{"formula": "Li2AgIn", "sg": "F-43m", "xc": "DFT-LDA", "density of states within about 0.2 eV of the Fermi level [states/eV per atom]": 0.309, "mean Fermi velocity [10⁵ m/s]": 10.58}
{"formula": "MoSi2-type TaNi2", "xc": "r2SCAN meta-GGA", "density of states within about 0.2 eV of the Fermi level [states/eV per atom]": 0.393, "mean Fermi velocity [10⁵ m/s]": 4.523}
{"formula": "C15 ZrZn2", "xc": "DFT-LDA", "density of states within about 0.2 eV of the Fermi level [states/eV per atom]": 1.204}
{"formula": "hcp Zn", "xc": "GGA-PBE", "remark": "doubtful", "density of states within about 0.2 eV of the Fermi level [states/eV per atom]": 0.200}
{"formula": "CaCu5-type LaCu5", "xc": "AM05", "density of states within about 0.2 eV of the Fermi level [states/eV per atom]": 0.638}
{"formula": "LaAuGe", "sg": "P63mc", "xc": "r2SCAN+SOC", "remark": "doubtful", "density of states within about 0.2 eV of the Fermi level [states/eV per atom]": 0.222}
{"formula": "TaVMoC2", "sg": "R3m", "xc": "r2SCAN meta-GGA", "density of states within about 0.2 eV of the Fermi level [states/eV per atom]": 0.616, "Drude plasma energy (mean over directions) [eV]": 5.656, "Drude plasma energy (in the basal plane) [eV]": 5.337, "Drude plasma energy (along c) [eV]": 6.245, "resistivity times mean free path, ρλ (mean over directions) [10⁻¹⁶ Ω m²]": 7.909, "resistivity times mean free path, ρλ (in the basal plane) [10⁻¹⁶ Ω m²]": 8.500}
{"formula": "LiNi2Si", "sg": "Fm-3m", "xc": "GGA-PBEsol", "density of states within about 0.2 eV of the Fermi level [states/eV per atom]": 0.569, "mean Fermi velocity [10⁵ m/s]": 5.191, "shear modulus (Hill average) [GPa]": 69.68, "Young's modulus (Hill average) [GPa]": 183.2, "elastic constant C11 [GPa]": 202.4, "elastic constant C12 [GPa]": 145.9}
{"formula": "Hf4CN2", "sg": "I4/mmm", "xc": "optB88-vdW", "density of states within about 0.2 eV of the Fermi level [states/eV per atom]": 0.477}
{"formula": "δ-TiN", "case": "pressurized to 4.5 GPa", "xc": "RPBE", "density of states within about 0.2 eV of the Fermi level [states/eV per atom]": 0.433, "mean Fermi velocity [10⁵ m/s]": 6.880, "Drude plasma energy (mean over directions) [eV]": 7.600, "resistivity times mean free path, ρλ (mean over directions) [10⁻¹⁶ Ω m²]": 6.076, "experiment": "TiN (Fm-3m) at ambient pressure: plasma energy 7 eV"}
{"formula": "cubic Laves phase LaPt2", "xc": "GGA-PBE", "density of states within about 0.2 eV of the Fermi level [states/eV per atom]": 0.398}
{"formula": "NiB", "sg": "Cmcm", "case": "pressurized to 3 GPa", "xc": "LDA (VWN)", "density of states within about 0.2 eV of the Fermi level [states/eV per atom]": 0.278, "mean Fermi velocity [10⁵ m/s]": 4.839}
{"formula": "Pt2Si", "sg": "I4/mmm", "xc": "optB88-vdW", "density of states within about 0.2 eV of the Fermi level [states/eV per atom]": 0.257, "mean Fermi velocity [10⁵ m/s]": 10.42}
{"formula": "RuMg", "sg": "P-6m2", "xc": "GGA-PBEsol", "remark": "doubtful", "density of states within about 0.2 eV of the Fermi level [states/eV per atom]": 1.052, "mean Fermi velocity [10⁵ m/s]": 2.845}
{"formula": "fluorite-type LaH2", "case": "pressurized to 2.5 GPa", "xc": "DFT-LDA", "density of states within about 0.2 eV of the Fermi level [states/eV per atom]": 0.306, "mean Fermi velocity [10⁵ m/s]": 5.233, "Drude plasma energy (mean over directions) [eV]": 4.088, "resistivity times mean free path, ρλ (mean over directions) [10⁻¹⁶ Ω m²]": 16.10, "experiment": "LaH2 (Fm-3m): plasma energy 3.88 eV (film, ellipsometry)"}
{"formula": "TiRuAgAl", "sg": "I-4m2", "xc": "revTPSS", "density of states within about 0.2 eV of the Fermi level [states/eV per atom]": 0.660, "mean Fermi velocity [10⁵ m/s]": 3.455}